{"compound": "Hg2STe", "space_group": "No. 186", "system": "S_i (q = 0) center, calculated in a cell of 32 atoms", "method": "r²SCAN", "largest host-atom relaxation distance [Å]": 0.533}
{"compound": "PtSeTe", "space_group": "No. 156", "method": "rev-vdW-DF2", "DOS within ~0.4 eV of EF [states/eV per atom]": 0.341}
{"compound": "Pb2SrBaO6", "space_group": "No. 44", "method": "PBE", "formation enthalpy [eV per atom]": -1.70}
{"compound": "CuTe", "system": "two-dimensional (2D) nanosheet", "method": "PBE", "DOS within ~0.4 eV of EF [states/eV per atom]": 0.392}
{"compound": "AlAgS2", "space_group": "No. 156", "system": "(11-20) surface, d_slab = 15.7 Å", "method": "HSE06@PBE", "theoretical VBM–CBM gap [eV]": 2.60, "measured": "bulk AlAgS2 (I-42d): band gap = 3.13 eV (single crystal, room-temperature gap)"}
{"compound": "CsVAs2Te7", "space_group": "C2", "system": "(100) surface, 10.6 Å film", "method": "AM05", "remark": "doubtful: it includes the strain energy of another functional's geometry", "E_surf [J m-2]": 0.16}
{"compound": "ZnMgSSe", "space_group": "No. 156", "system": "(11-20) surface, d_slab = 8.1 Å", "method": "PBE", "theoretical VBM–CBM gap [eV]": 2.59}
{"compound": "SnAgLi2", "space_group": "No. 225", "system": "Ag_Sn (q = 0) center, calculated in a cell of 32 atoms", "method": "PBEsol", "DOS within ~0.4 eV of EF [states/eV per atom]": 0.296}
{"compound": "HfTi2ZrS8", "space_group": "P2/m", "system": "neutral S vacancy (next to 2 Hf and 1 Ti), 24-atom cell", "method": "HSEsol", "remark": "doubtful: the moment doesn't fit the electron count, so bands are partly filled on this k-mesh", "theoretical energy gap between occupied and unoccupied states [eV]": 0.000, "total magnetization of the cell [μB]": 1.248, "largest local spin magnetic moment μ_spin [μB]": 0.357}
{"compound": "TaHfC2", "space_group": "No. 123", "system": "(110) surface, d_slab = 4.5 Å", "method": "PBEsol", "E_surf [J m-2]": 2.04}
{"compound": "GaK3P2", "space_group": "No. 15", "method": "PBE", "lowest zone-center optical phonon frequency (negative if imaginary) [cm⁻¹]": 14.64}
{"compound": "MnFe2", "space_group": "P-3m1", "method": "PET-OMat-S (machine-learned potential)", "lowest zone-center optical phonon frequency (negative if imaginary) [cm⁻¹]": 181.2}
{"compound": "WZnO4", "system": "(001) thin film, t ≈ 7 Å, outermost O atoms replaced with S", "method": "PBEsol", "ionization potential [eV]": 6.82}
{"compound": "CrO3", "space_group": "No. 40", "system": "Va_O (q = 0) center (site 1 of 3), calculated in a cell of 32 atoms", "method": "rVV10", "total magnetization of the cell [μB]": 2, "largest local spin magnetic moment μ_spin [μB]": 0.686}
{"compound": "Cd2MgS2Se", "space_group": "No. 156", "method": "HSEsol", "theoretical max. energy gap near EF [eV]": 1.911, "theoretical energy gap between occupied and unoccupied states [eV]": 1.911}
{"compound": "CuSi2N3", "space_group": "No. 36", "system": "(110) surface, d_slab = 14.2 Å", "method": "PET-MAD-S 1.6 (machine-learned potential)", "E_surf [J m-2]": 1.67}
{"compound": "In3SbP2", "space_group": "No. 119", "method": "PET-OMat-S (machine-learned potential)", "Debye temperature from elastic constants [K]": 236.6}
{"compound": "RbInTe2", "system": "(101) film, about 8 Å thick, with Au for the outermost Rb", "method": "rVV10", "ionization potential [eV]": 5.27}
{"compound": "Zr3Ge3N8", "space_group": "No. 146", "system": "Hf_Zr center, 1/6 substitution", "method": "HSE06@PBE", "theoretical max. energy gap near EF [eV]": 3.417, "theoretical energy gap between occupied and unoccupied states [eV]": 3.417}
{"compound": "Pd2GeSi", "space_group": "No. 31", "system": "(100) surface, d_slab = 5.2 Å", "method": "PBE", "DOS within ~0.2 eV of EF [states/eV per atom]": 0.400}
{"compound": "CdSnTe2", "space_group": "No. 166", "system": "(11-20) surface, d_slab = 6.5 Å", "method": "LDA", "DOS within ~0.2 eV of EF [states/eV per atom]": 0.349}
{"compound": "VLi6Br4Cl4", "space_group": "No. 139", "method": "r²SCAN", "net spin moment [Bohr magnetons per atom]": 0.20}
{"compound": "CuNi2Co", "space_group": "No. 25", "system": "(110) surface, d_slab = 6.0 Å", "method": "MACE-MPA-0 (machine-learned potential)", "E_surf [J m-2]": 1.85}
{"compound": "GaB2N3", "space_group": "No. 44", "system": "(100) surface, d_slab = 8.2 Å", "method": "LDA", "remark": "doubtful: it includes the strain energy of another functional's geometry", "E_surf [J m-2]": 1.96}
{"compound": "MnMgSeTe", "space_group": "No. 6", "system": "Cu_Mn center, 1/8 substitution", "method": "PET-OMat-S (machine-learned potential)", "substitution energy E_sub [eV]": -0.05}
{"compound": "TiSn3S7Te", "space_group": "R3m", "system": "neutral S vacancy (site 3 of 3), 24-atom cell, from the pure elements", "method": "PBE", "formation energy [eV]": 1.06}
{"compound": "NiV3ScN5", "space_group": "No. 38", "method": "MACE-MPA-0 (machine-learned potential)", "ω_max(Γ) of the simulation cell [cm⁻¹]": 779.5}
{"compound": "MoNb", "space_group": "No. 10", "method": "WC", "DOS within ~0.2 eV of EF [states/eV per atom]": 0.611}
{"compound": "ZnMgO2", "space_group": "No. 166", "system": "(11-20) surface, d_slab = 7.5 Å", "method": "PBEsol", "electron affinity [eV]": 4.03}
{"compound": "GeSiO4", "space_group": "No. 14", "system": "(010) surface, d_slab = 6.5 Å", "method": "LDA", "electron affinity [eV]": 5.79}
{"compound": "galena (PbS)", "space_group": "Fm-3m", "method": "PW91", "theoretical VBM–CBM gap [eV]": 0.33, "measured": "band gap = 0.4 eV (galena)"}
{"compound": "Li2GeO3", "space_group": "No. 36", "system": "(100) surface, d_slab = 4.8 Å", "method": "PBEsol", "E_surf [J m-2]": 0.61}